Within PBE, potassium lead chloride (No. 14) (remark: it relaxed far from the starting structure) is found to have a highest Γ-point phonon frequency including LO-TO splitting of 217 cm⁻¹.

Within revTPSS, altaite (lead telluride) is found to have an a-axis lattice constant of 6.500 Å. Measurements on PbTe (Fm-3m) find a = 6.45 Å (single crystal, single-crystal X-ray diffraction).

Within B3LYP, thallium (No. 194) is found to have a mean atomic volume of 33.3 Å³/atom. In the lab, it shows a volume of 28.57 Å³/atom (297 K, diffraction).

Within r2SCAN, zinc-blende BeS (F-43m) is found to have an E_coh of 4.59 eV per atom. Experimentally, it has a cohesive energy of 824 kJ/mol (heats of formation).

Within HSEsol, calcium iridate (No. 63) is found to have an a-axis lattice constant of 3.141 Å, a lattice parameter b of 9.731 Å and a unit-cell edge length c of 7.172 Å. Experiment gives it a = 3.143, b = 9.882, c = 7.302 Å (diffraction, on the paper's own axes).

chalcostibite copper antimony disulfide was studied in r2SCAN+rVV10, harmonic (remark: without LO-TO splitting), where its highest optical phonon frequency at Γ equals 347 cm⁻¹. When CuSbS2 (orthorhombic chalcostibite, Pnma) is measured, the highest zone-centre phonon is 332 cm⁻¹ (film, Raman spectroscopy).

ordered In0.5Al0.5P (No. 122) was studied in HSE06+D3, where its theoretical direct gap Eg^dir equals 2.29 eV. In the lab, In0.5Al0.5P (zincblende random alloy, F-43m) shows a smallest direct gap of 2.6 eV (film, low-temperature optical absorption).

Within rev-vdW-DF2, chalcanthite (CuSO4·5H2O) is found to have an a-axis lattice constant of 5.983 Å, a lattice parameter b of 6.023 Å, a unit-cell edge length c of 10.768 Å, a unit cell angle ∠(b, c) of 77.80 °, an interaxial angle β of 82.35 ° and a γ of 73.21 °. As measured, it has a = 5.968, b = 6.096, c = 10.637 Å (single crystal, 100 K, single-crystal X-ray diffraction, on the paper's own axes).

Within PBE0, Fe2MnSi (Fm-3m) is found to have a spin moment at the Fe site of 2.69 μ_B and a spin moment at the Mn site of 3.85 μ_B. In the lab, it shows an ordered moment of 2.3 μB (L2_1 full Heusler, for Mn, neutron diffraction).

D022 VPt3 (I4/mmm) was studied in LDA, where its a-axis lattice constant equals 3.818 Å and its unit-cell edge length c equals 7.743 Å. As measured, VPt3 (I4/mmm) has a = 3.86 Å (TiAl3 type (DO22)).

Within B3LYP, Tl2Hg3Se4 (No. 15) (remark: it relaxed far from the starting structure) is found to have a theoretical band gap Eg of 2.64 eV. In the lab, it shows an optical gap of 1.57 eV (at an unstated temperature).

NaCl-type indium monotelluride was studied in HSEsol (remark: the same as its TO mode, since it is a metal in this method), where its LO(Γ) frequency equals 85.9 cm⁻¹.